DFT results

SG4 gives HgSnSTe (space group C2/m) a formation energy of -0.19 eV atom⁻¹.
DFT-PBEsol gives Al5PtCu4 (space group P4/mmm) (remark: without LO-TO splitting) a highest Γ-point phonon frequency of 354 cm⁻¹.
DFT-PBEsol gives BaCu2SiS3Se (space group P1) (remark: without LO-TO splitting) a highest Γ-point phonon frequency of 506 cm⁻¹.
DFT-r2SCAN predicts that GePtS2Se2 (space group Imm2) has a mass density of 6.290 g/cm3, an average distance from each atom to its closest neighbor of 2.436 Å, a unit-cell edge length a of 7.074 Å, a cell length b of 7.272 Å, a cell parameter along the c axis of 10.05 Å and a ⟨dNN⟩ (Ge site, 6-fold coordination) of 2.482 Å.
DFT (LDA) predicts that NbRuBi (space group F-43m) has a formation energy of -0.08 eV atom⁻¹.
DFT-r2SCAN predicts that Bi2ZnF8 (space group C2/m) has an electron effective mass of 1.17 mₑ.
vdW-DF-cx gives Ti2WTaS8 (space group P3m1) (remark: doubtful: it includes the strain energy of another functional's geometry) a formation energy of -1.38 eV atom⁻¹.
G0W0+BSE gives ScLaO3 (space group R3c) a real part of the complex refractive index at 589 nm with excitonic effects of 2.146. Experimentally, ScLaO3 (Pnma) has a refractive index of 2.15 (film, ellipsometry at 400 nm).
r²SCAN+rVV10 gives NbCrSr2O6 (space group C2/m) (under 6 GPa) (remark: not the ground state) a net magnetic moment μ of 0.30 μ_B/atom.
PET-OMat-S (machine-learned potential) gives CoTa2 (space group I4/mcm) a minimum optical phonon frequency ω_min at the Γ point (imaginary modes negative) of 96.20 cm⁻¹.
r²SCAN+rVV10 predicts that Mn2F3I (space group Cm) (remark: not the ground state) has an electron effective mass of 0.44 mₑ.
MACE-MPA-0 (machine-learned potential) predicts that AlIn2PSb2 (space group I-4m2) has a second-order elastic constant C44 of 30.34 GPa, a Voigt-Reuss-Hill Poisson ratio ν_VRH of 0.310, an empirically estimated Vickers hardness of 3.387 GPa, a speed of sound (longitudinal, polycrystalline) of 4.114 km/s, a speed of sound (shear waves, polycrystal) of 2.160 km/s and an elastic Debye temperature θD of 230.0 K.
DFT-PBEsol predicts that TcKRb2O4 (space group I-4) (remark: doubtful) has an εs of 9.2.
DFT-HSE06 gives BiSb3Te6 (space group R3m) a computed Eg (direct) of 0.510 eV. Experiment gives BiSb3Te6 (alloy, R-3m) a band gap of 0.17 eV (FTIR absorption edge).
DFT (LDA) gives Pt2CuSi (space group C2/m) (remark: doubtful: it includes the strain energy of another functional's geometry) a formation energy of -0.45 eV atom⁻¹.
PET-OMat-S (machine-learned potential) gives Ag2MgCa (space group C2/m) a volume per atom of 23.3 Å³ per atom.